Computed values

Y2VIr3 [R-3m, #166], W incorporated on the vanadium sublattice, substituted fraction x = 1/4 by vdW-DF3-opt2 (remark: doubtful: it includes the strain energy of another functional's geometry) => substitution energy 0.6 eV
Ta3TiVC5 [R3m, #160] by HSE06 => DOS within ~0.4 eV of E_F 0.271 states/eV per atom
trilead tetraoxide [Pbam, #55] by PBEsol => volume per atom 17 Å3/atom; vs lab value: Pb3O4 (P42/mbc): volume = 18.20 Å³/atom (293 K, diffraction)
Cs2YbCl4 [I4/mmm], (100) surface, 5.3 Å film by v2-sregTM (remark: 4f levels left out) => electron affinity (EA) 1.2 eV
Au4Hf2ZrSn4 [I-42m] by PBEsol => calculated maximum bandgap in the neighbourhood of the Fermi energy 0.391 eV, calculated HOMO-LUMO energy gap ΔE_HL 0.391 eV
ordered Sc0.5Al0.5N(110) [P4/nmm, #129], 10.8 Å slab by HSE06 => electron affinity (EA) 2.4 eV
TiCoAl [I4mm, #107], neutral Al-site vacancy, 27-atom simulation cell by PBEsol+DMFT => largest paramagnetic-state d-shell local moment at long times 0.246 Bohr magnetons, largest instantaneous d-shell moment m_inst 1.650 Bohr magnetons
ScNb2B6 [P-31m] by OFR2 => DOS within ~0.4 eV of E_F 0.231 states/eV per atom